In₂S₃ (R3̄m), (0001) in-plane biaxial strain of +1.5%
functional: HSE06@PBE
computed band gap: 1.2 eV
experimental value: unstrained In2S3 (β, I41/amd): band gap = 2.1 eV (indirect)

ScInGa₂O₆ (R3), (0001) in-plane biaxial strain of +2%
functional: GGA-PBE
computed band gap: 2.3 eV

AgCuS2 (P21/c), -2.4% biaxial strain in the (001) plane
functional: GGA-PBE
computed band gap: 0.0 eV

PtPdSi2 (Pmn21), +1% biaxial strain in the (010) plane
functional: GGA-PBEsol
computed band gap: 0.0 eV

TiSiO₄ (Cmmm), +2% strain applied along the [001] axis
functional: GW (G0W0@PBE)
computed band gap: 2.7 eV

TlScF₄ (P4/mmm), +1% strain applied along the [001] axis
functional: PBE0
computed band gap: 6.6 eV

ordered Hf₀.₅Zr₀.₂₅Ti₀.₂₅O₂ (Cm), under 2 GPa
functional: HSE
computed band gap: 4.5 eV

P₄S₅ (P2₁/m), -0.75% strain applied along the [001] axis
functional: rev-vdW-DF2
computed band gap: 2.1 eV

ordered W₀.₅Mo₀.₅O₃ (P4/nmm), +1% (110) biaxial strain, out-of-plane dimension fixed
functional: HSE06@PBE
computed band gap: 1.4 eV

MgZn3O4 (Cm)
functional: GGA-PBEsol
computed band gap: 1.2 eV
experimental value: Mg0.25Zn0.75O (alloy, wurtzite, P63mc): band gap = 3.8 eV (film, 300 K, optical absorption)

Si₂CGe (P6̄m2)
functional: HSE
computed band gap: 0.0 eV

ordered MoS₁.₂₅Se₀.₇₅ (Pm), ordering with Pm symmetry, 35% of pairs unlike
functional: HSE
computed band gap: 1.3 eV

TiSi₂GeO₈ (P1̄), under 12 GPa
functional: PBE0
computed band gap: 4.3 eV

BaHI (P4/nmm)
functional: HSE
computed band gap: 3.8 eV

SnSiO4 (Cc), -1% uniaxial strain along [100]
functional: HSE06@PBE
computed band gap: 4.5 eV

Cd5ZnO6 (P2/m)
functional: revTPSS
computed band gap: 0.0 eV
experimental value: Cd5ZnO6 (alloy, Fm-3m): optical gap = 2.88 eV (film, optical absorption)

ordered Si₀.₅Ge₀.₅ (P3m1), -0.5% strain applied along the [11̄00] axis
functional: r²SCAN+rVV10
computed band gap: 0.6 eV
experimental value: Si0.5Ge0.5 (alloy, amorphous): optical gap = 1.43 eV (film, hydrogenated a-Si,Ge:H, about 50 at.% Ge, magnetron sputtered, Tauc plot)

Co₄Pd₃Ni (Amm2), (001) in-plane biaxial strain of -2%
functional: GGA-PBEsol
computed band gap: 0.0 eV

zinc-blende GaN (F-43m)
functional: GW (G0W0@PBE)
computed band gap: 2.6 eV
experimental value: band gap = 3.3 eV (zincblende, 0 K)

rutile MgF₂, (001) in-plane biaxial strain of +1%
functional: GW (G0W0@PBE)
computed band gap: 11.1 eV
experimental value: unstrained MgF2 (P42/mnm): optical gap = 11.8 eV (single crystal)

GeSi2N4 (Pm)
functional: HSE06@PBE
computed band gap: 4.9 eV

Cs₂AgSbI₆ double perovskite
functional: LDA
computed band gap: 0.3 eV

ordered Hf₀.₂₅Zr₀.₇₅O₂ (P4̄m2), (001) in-plane biaxial strain of -3%
functional: HSE06@PBE
computed band gap: 6.4 eV

HfZr₃WC₅ (R3m), +3% strain applied along the [112̄0] axis
functional: vdW-DF-cx
computed band gap: 0.0 eV

ScInAlN3 (C2/m)
functional: LDA
computed band gap: 1.8 eV

CaAg₄Cd₂Sn (R3̄m)
functional: GGA-PBE
computed band gap: 0.0 eV

hcp Ru (P6₃/mmc), (101̄0) in-plane biaxial strain of -0.75%
functional: rSCAN
computed band gap: 0.0 eV
experimental value: unstrained Ru (hexagonal, P63/mmc): band gap = 0 eV (a metal, no gap)

ScTaO₄ (P4̄m2)
functional: GGA-PBE
computed band gap: 2.6 eV

monoclinic InSe (C2/m), +3.6% biaxial strain in the (001) plane
functional: LDA
computed band gap: 0.0 eV
experimental value: unstrained InSe (phase not stated): band gap = 1.2 eV

cubic Rb₂PtI₆, (001) in-plane biaxial strain of -3%
functional: HSE
computed band gap: 0.9 eV
experimental value: unstrained Rb2PtI6 (Fm-3m): optical gap = 1.33 eV (powder)

ordered Na₀.₅Li₀.₅S (P6₃/mmc), -0.8% strain applied along the [11̄00] axis
functional: PBE0@PBE
computed band gap: 2.7 eV

W₂MoSi₆ (C222), (001) in-plane biaxial strain of -0.5%
functional: PBE0
computed band gap: 1.0 eV